DFT results

Calculations on AgNiO2 (Pmmn) with r2SCAN yield a largest atomic moment of 0.77 μB, a magnetisation of 0.00 T, a size of the spin polarisation at Fermi level of 0.00 % and a lead of parallel spins over the best other order of -73 meV per magnetic atom. Measurements on AgNiO2 (2H delafossite, charge-ordered tripled cell, P6322) find an ordered moment of 1.552 μB (for Ni, 4 K, neutron powder diffraction). With r2SCAN+rVV10, we obtain for Ac3Ba2HN2O2(001) (I4/mmm) a work function of 2.44 eV. Calculations on CsLa2S2Sb(01-11) (P-3m1) with r2SCAN+rVV10 yield a surface energy of 0.62 J/m2. With derived from the study of a defect (r2SCAN, against HSE06's band edges), and from the study of self-trapping (r2SCAN, with the carrier's self-interaction removed), we obtain for AlCsO4Ti (Pna2_1) a cost of replacing a hole by a proton of -1.62 eV. With the study of adsorption in the RPA (on RPBE's orbitals and structures), we obtain for Ir2LaZn2(111) (P4/mmm) an energy of CO on one atom less that at its best other site, in the RPA of -0.03 eV. With HSE06, we obtain for B2CoO6V (R-3) a theoretical band gap of 2.34 eV. With r2SCAN+U, we obtain for Ba3CuV4(PO4)8 (P1) (remark: the magnetic order is undecided) a largest atomic moment of 0.82 μB, a magnetisation of 0.05 T and a lead of parallel spins over the best other order of -5 meV per magnetic atom. With the study of a defect (r2SCAN, against HSE06's band edges), we obtain for P on S's site in wurtzite ZnS (P63mc) a defect's formation energy in mid-gap, under the growth that favours it of 0.58 eV. With r2SCAN+rVV10, we obtain for Ba4O9Ti2 (Pmma) a density of 5.81 g/cm³, an energy above competing phases of 30 meV/atom and a cohesive energy of 6.09 eV/atom. With r2SCAN, we obtain for CoGa5Ti (P4/mbm) a formation energy of -0.18 eV/atom. Calculations on the point defect Vac_O× in zircon-type lanthanum orthovanadate with r2SCAN yield a change of the net moment by a vacancy of 0.00 μB. Calculations on Be5N4Ti (R3m) with r2SCAN yield a bulk modulus of 228 GPa. Calculations on the (001) surface of Nb3N (Pnma) with r2SCAN yield a work function of 3.55 eV. Calculations on Sr4Al6O12Se (I-43m) with HSE06 yield a theoretical least direct gap of 4.13 eV, a density of 3.22 g/cm³ and an energy above competing phases of -12 meV/atom. With r2SCAN, we obtain for the (010) surface of Ta2V3S8 (C2/m) a work function of 5.09 eV. Calculations on Nb5Si3 (pentaniobium trisilicide) (I4/mcm) with r2SCAN yield a volume of 16.1 Å³/atom. When it is measured, the volume is 15.91 Å³/atom (diffraction). With r2SCAN, we obtain for the point defect He_i in CsPt8Si8 (P4/m) a binding energy of one added He atom of -0.15 eV, a volume that one added He atom takes up of 1.1 Å³ and a change of the cell's net moment with one He atom added of 0.00 μB. With HSE06, we obtain for AcS3Y (Pnma) a theoretical least direct gap of 3.48 eV and a theoretical band gap with spin-orbit coupling of 3.44 eV. With r2SCAN, we obtain for GaO18Ti36 (P3m1) a density of 5.12 g/cm³, an energy above competing phases of 40 meV/atom, a cohesive energy of 5.98 eV/atom and a states at Fermi level of 0.33 per eV per atom. Calculations on C5Sc7 (C2/m) with r2SCAN yield a shear modulus of 47 GPa and a Young's modulus of 126 GPa. With r2SCAN, we obtain for Au6CuK (C2/m) a formation energy of -0.12 eV/atom. Calculations on CuNa2Se4V (C2) with r2SCAN+rVV10 yield a volume of 24.2 Å³/atom. Calculations on GeLuSe3 (P2_1/c) with HSE06+D3 yield a formation energy of -1.13 eV/atom. Calculations on HfNb3In10 (Amm2) with r2SCAN yield a bulk modulus of 95 GPa.